formula	symmetry	system	functional	result	measured
orthorhombic perovskite LaYO₃	-	biaxially strained by +2.4% in the (001) plane	DD-r2SCANH	calculated lowest direct band-gap energy E_dir 7.339 eV	-
Bi₂S₂Se	#166	-	mBJ	calculated lowest direct band-gap energy E_dir 1.514 eV	-
gallium nitride (GaN)	#160	at p = 7.5 GPa	AM05	calculated lowest direct band-gap energy E_dir 2.109 eV	GaN (P63mc) at ambient pressure: band gap 3.44 eV (direct)
Ca3Sb2S4Te2	R-3m	-1.5% biaxial strain in the (0001) plane	LDA	calculated lowest direct band-gap energy E_dir 1.116 eV	-
Pb5Hg2S6Se	Imm2	on the lattice of Cd5Hg2S6Se	HSE06	calculated lowest direct band-gap energy E_dir 0.733 eV	-
SbInSe₃	#11	-	r2SCAN-L	calculated lowest direct band-gap energy E_dir 1.112 eV	SbInSe3 (Pnma): band gap 0.92 eV (optical measurement)
In₂Al₃As₃P₂	#44	at p = 8 GPa	r2SCANh	calculated lowest direct band-gap energy E_dir 2.004 eV	-
chalcopyrite CuGaSe₂	#122	(100) plane strained biaxially by +1%, remaining dimensions unchanged	HISS	calculated lowest direct band-gap energy E_dir 1.889 eV; strain-induced change in total energy 2.061 meV/atom; average in-plane normal stress (+ tensile, − compressive) 1.479 GPa	unstrained CuGaSe2 (chalcopyrite, I-42d): band gap 1.67 eV (direct)
GeSi4C4Sn	I-4	+0.75% uniaxial strain along [001]	HSE06	calculated lowest direct band-gap energy E_dir 1.829 eV	-
InAlPAs	Pmc21	-	B3PW91	calculated lowest direct band-gap energy E_dir 2.256 eV	-
Zn₂Si₂PAs₃	#5	biaxially strained by +3% in the (001) plane	PBEsol	calculated lowest direct band-gap energy E_dir 0.974 eV	-
Zn₃PI₃	#6	uniaxially strained by -3.6% along [100]	HSE06	calculated lowest direct band-gap energy E_dir 2.975 eV	-